Calculated properties

Crystal	Symmetry	Case	Functional	Remark	Result	experiment
CaCuP	P63/mmc	+0.5% equibiaxial strain in (0001)	optB88-vdW	-	computed band gap 0.0 eV	CaCuP (hexagonal, planar Cu-P sheets, P63/mmc): band gap = 0.9 eV (film, optical transmission and reflection)
SnSSe	Cm	-1.2% equibiaxial strain in (100)	PET-OMAD-S+D3(BJ) (machine-learned potential)	-	energy relative to the unstrained cell 1.687 meV/atom; mean in-plane stress, positive in tension -1.044 GPa	-
TaW2N3	P-6m2	-2% equibiaxial strain in (0001)	DFT (PBEsol)	-	density of states within about 0.2 eV of the Fermi level 0.410 states/eV per atom	-
Ba2ZnGeO5	Pmm2	-	MACE-MPA-0 (machine-learned potential)	-	lowest optical phonon at the zone centre (negative if imaginary) -225.7 cm⁻¹	-
vacancy-ordered double perovskite Cs2TeCl6	-	+2% biaxial strain in (001), no Poisson relaxation	DFT (PBEsol)	-	electron effective mass 0.66 electron masses	-
W2Mo2S5Se3	P3m1	-3% biaxial strain in the (0001) plane	GFN1-xTB (tight binding)	doubtful: it relaxed to a cell whose proportions differ from the given one's by over 8%	volume 17 Å³ per atom	-
Hf5CN4	I4/m	-	r2SCAN meta-GGA	-	volume 12 Å³ per atom	-
Cd5Se2Te3	I-4m2	-	DFT (PBE)	-	density 5.432 g/cm³; mean distance to the nearest neighbour 2.774 Å; lattice constant a 4.581 Å; lattice constant c 32.13 Å; mean distance from the Cd site to its 4 nearest neighbours 2.799 Å	-
8H-ZnS	-	-3% equibiaxial strain in (0001)	MACE-MPA-0 (machine-learned potential)	-	volume 19 Å³ per atom	unstrained ZnS (8-layer polytype, P63mc): volume = 19.71 Å³/atom (diffraction)
WPt	Pmma	-1% equibiaxial strain in (100)	EAM (force field)	-	volume 17 Å³ per atom	-
ZnCl2	R-3m	at 1 GPa	DFT-LDA	-	computed band gap 3.9 eV	-
Cr9FeB6	I4/m	-	DFT (PBE)	-	lattice constant a 5.387 Å; lattice constant c 10.03 Å	-
omega-phase Ti	-	-	MACE-MPA-0 (machine-learned potential)	-	volume 17 Å³ per atom	Ti (P63/mmc): volume = 17.66 Å³/atom (diffraction)
cubic perovskite BaZrO3	-	-	DFT (PBEsol)	-	static dielectric constant 64	static permittivity = 43 (perovskite, 298 K)
Sc2In3Ga3O12	R3	-	MACE-MPA-0 (machine-learned potential)	-	lowest optical phonon at the zone centre (negative if imaginary) 99.67 cm⁻¹	-
zinc blende SiC	-	+3% equibiaxial strain in (111)	RPBE	-	lowest optical phonon at the zone centre (negative if imaginary) 706.2 cm⁻¹; mean electronic relative permittivity 7.232; long-wavelength refractive index (mean over directions) 2.689; birefringence (extraordinary less ordinary index) -0.060	unstrained SiC (3C (beta, cubic zinc blende), F-43m): electronic permittivity = 6.49 (visible/NIR optical measurements); unstrained SiC (3C, F-43m): refractive index = 2.639 (at 633 nm, 300 K, electro-optic coefficient measurement); unstrained SiC (phase not stated): size of the birefringence = 0.043 (single crystal, at 589 nm)
Sn2S3Se	Imm2	-0.75% biaxial strain in the (001) plane	r2SCAN meta-GGA	-	volume 24 Å³ per atom	-
Na4PtO4	I4/m	-	MACE-MPA-0 (machine-learned potential)	-	lowest optical phonon at the zone centre (negative if imaginary) 115.4 cm⁻¹	-
Mo2Co	Fm-3m	at p = 10 GPa	DFT (PBEsol)	-	computed band gap 0.0 eV	-
Cd4Hg2SSe5	P3m1	-0.8% equibiaxial strain in (11-20)	PBE+D3(BJ)	-	energy relative to the unstrained cell 0.767 meV/atom; mean in-plane stress, positive in tension -0.466 GPa	-
NiAgPt2	R-3m	fixed NiAgCu2 cell	DFT (PBEsol)	-	resistivity times mean free path, ρλ (mean over directions) 6.359 10⁻¹⁶ Ω m²; resistivity times mean free path, ρλ (in the basal plane) 5.174 10⁻¹⁶ Ω m²; resistivity times mean free path, ρλ (along c) 11.73 10⁻¹⁶ Ω m²	-
3R-WS2	-	uniaxially strained by +1.6% along [11-20]	optB88-vdW	-	energy relative to the unstrained cell 3.110 meV/atom; uniaxial stress, positive in tension 3.327 GPa	-
IrCo3Si4	R3	uniaxially strained by +1% along [0001]	rVV10	-	energy relative to the unstrained cell 1.035 meV/atom; uniaxial stress, positive in tension 2.775 GPa	-
HfSnSSe3	P3m1	-	DFT (PBE)	-	hole mass (harmonic mean over directions) 0.612 m_e	-